Q: What does r2SCAN+rVV10+SOC give for ThCs2Cl4IBr in Cm, #8?
A: The formation energy is -2.40 eV per atom.

Q: What does GGA-PBEsol give for SnPdLa in P-62m, #189?
A: The formation energy is -0.97 eV per atom.

Q: What does r2SCAN meta-GGA give for Ba2SiO4 in Fddd, #70?
A: The formation energy is -3.17 eV per atom.
In the lab, Ba2SiO4 (Pnma) shows a formation enthalpy of -2284.9 kJ/mol (298 K).

Q: What does GGA-PBEsol give for Sn4HgSe5 in I4/m, #87?
A: The formation energy is -0.37 eV per atom.

Q: What does r2SCAN+D3(BJ) give for RhBa4AsBr2 in P2/m, #10?
A: The formation energy is -1.58 eV per atom.

Task: estimate the r2SCAN meta-GGA result for AuScSi in F-43m, #216.
Answer: formation energy -0.75 eV per atom

Q: What does AM05 give for Ru4TaCN4 in P3m1, #156 (remark: doubtful: it includes the strain energy of another functional's geometry)?
A: The formation energy is 0.33 eV per atom.

Q: What does DFT-LDA give for Al5CuO8 in F-43m, #216 (remark: doubtful: it includes the strain energy of another functional's geometry)?
A: The formation energy is -2.98 eV per atom.

Task: estimate the WC result for GaInCu2Te4 in I-42m, #121.
Answer: formation energy -0.21 eV per atom

Task: estimate the GGA-PBEsol result for AgPt5Si in P4/mmm, #123.
Answer: formation energy -0.29 eV per atom

Q: What does GGA-PBEsol give for SrPbF6 in Fm-3m?
A: The formation energy is -2.70 eV per atom.

Q: What does DFT-LDA give for Cd2ZnSe3 in I2_12_12_1, #24 (remark: doubtful: it includes the strain energy of another functional's geometry)?
A: The formation energy is -0.45 eV per atom.

Task: estimate the rVV10 result for PdGeS4 in P2/m, #10.
Answer: formation energy -0.33 eV per atom

Q: What does r2SCAN meta-GGA give for Cs2PoBr5Cl in I4mm?
A: The formation energy is -1.48 eV per atom.

Q: What does PET-OMAD-S (machine-learned potential) give for In2Hg2Cu2TeS5 in P1, #1?
A: The formation energy is -0.35 eV per atom.

Q: What does r2SCAN+SOC give for CaLaRu2Sn2 in P4mm?
A: The formation energy is -0.53 eV per atom.

Task: estimate the SCAN+rVV10 result for In2Ga2Se3Te in R3m.
Answer: formation energy -0.52 eV per atom

Q: What does rVV10 give for Eu4AgAs in Cmmm?
A: The formation energy is -0.53 eV per atom.

Task: estimate the OFR2 result for InAu in P6_3/mmc, #194.
Answer: formation energy -0.27 eV per atom
Experimentally, InAu (phase not stated) has a formation enthalpy of -10.8 kcal/mol (298.15 K).

Q: What does GGA-PBEsol give for ZnHg3Se2Te2 in R3m, #160?
A: The formation energy is -0.23 eV per atom.

Task: estimate the MACE-MPA-0 (machine-learned potential) result for Co2CuAl in Fm-3m.
Answer: formation energy -0.16 eV per atom

Q: What does SCAN+rVV10 give for WCrN2 in Pmm2, #25?
A: The formation energy is -0.34 eV per atom.

Task: estimate the r2SCAN meta-GGA result for Y2Pt2Cu in Immm.
Answer: formation energy -1.04 eV per atom

Q: What does HSE06 hybrid DFT give for Sn2Ca4SeO7 in Pm, #6?
A: The formation energy is -2.27 eV per atom.

Task: estimate the PET-OMAD-S (machine-learned potential) result for LiCsS in R-3m, #166.
Answer: formation energy -1.08 eV per atom

Q: What does rVV10 give for Re2W2S7Se in P3m1, #156?
A: The formation energy is -0.58 eV per atom.

Q: What does MACE-MPA-0 (machine-learned potential) give for NiPtMo2 in Pmmm, #47?
A: The formation energy is -0.15 eV per atom.

Task: estimate the PET-MAD-S 1.6+D3(BJ) (machine-learned potential) result for Ga7As6P in I-4m2, #119.
Answer: formation energy -0.45 eV per atom

Q: What does vdW-DF3-opt2 give for AlInCdSe3Te in P1, #1?
A: The formation energy is -0.60 eV per atom.

Q: What does OFR2 give for CaSnI4 in C2/m (remark: doubtful: it includes the strain energy of another functional's geometry)?
A: The formation energy is -1.31 eV per atom.

Task: estimate the r2SCAN+SOC result for PdHf in Pmma, #51 (remark: doubtful: it includes the strain energy of another functional's geometry).
Answer: formation energy -0.62 eV per atom
Experiment gives PdHf (Cmcm) a formation enthalpy of -134.8 kJ/mol, or -0.6986 eV/atom (high-temperature mixing calorimetry at 1400 K).

Task: estimate the r2SCAN meta-GGA result for WHfV2S8 in Pmm2, #25 (remark: doubtful: it includes the strain energy of another functional's geometry).
Answer: formation energy -1.08 eV per atom